Computed values

Al3As2Sb (P3m1); HSE06@PBE; calculated VBM–CBM gap: 1.3 eV
monoclinic CoNi2Sn2S2 (C2/m); LDA; calculated VBM–CBM gap: 0.0 eV
TiS (P63/mmc), (10-10) surface, 11.3 Å film; PBEsol; calculated VBM–CBM gap: 0.0 eV
orthorhombic ordered In0.375Al0.625As (Amm2); HSE03; calculated VBM–CBM gap: 1.8 eV
CrNbSe2S2, sheet; HSEsol; calculated VBM–CBM gap: 0.0 eV
(110)-oriented orthorhombic TiTaC surface (Imma), slab thickness = 4.3 Å; PBE; calculated VBM–CBM gap: 0.0 eV
Cd2As2O7, (110) film, about 11 Å thick; PBE0@PBE; calculated VBM–CBM gap: 4.5 eV
chalcopyrite MgSiAs2; AM05; calculated VBM–CBM gap: 1.2 eV; vs measured: optical gap 1.83 eV (at an unstated temperature)
AlGa2Nb3N8 (Pm); PBE; calculated VBM–CBM gap: 0.6 eV
monoclinic ordered Ge0.2Si0.8 (C2/m); PBEsol; calculated VBM–CBM gap: 0.5 eV; vs measured: Ge0.2Si0.8 (alloy, amorphous): optical gap 1.62 eV (film, hydrogenated (a-Si1-xGex:H), glow discharge)
CoTe2 (Pnnm), (010) surface, 18.6 Å film; PBEsol; calculated VBM–CBM gap: 0.0 eV; vs measured: bulk CoTe2 (Pnnm): band gap 0 eV (a metal, no gap)
Si3H (P-3m1), sheet, 1 layer; LDA; calculated VBM–CBM gap: 0.7 eV
ScCu3In2O6 (C2/m), (010) surface, 4.9 Å film; PBE+U; calculated VBM–CBM gap: 0.8 eV
rhombohedral CdInAlO4 (R3m); PBE; calculated VBM–CBM gap: 1.1 eV
monoclinic CoNi6 (C2/m); PBEsol; calculated VBM–CBM gap: 0.0 eV
(001)-oriented monoclinic FeMoSi2 surface (P2_1), slab thickness = 14.0 Å; r²SCAN; calculated VBM–CBM gap: 0.0 eV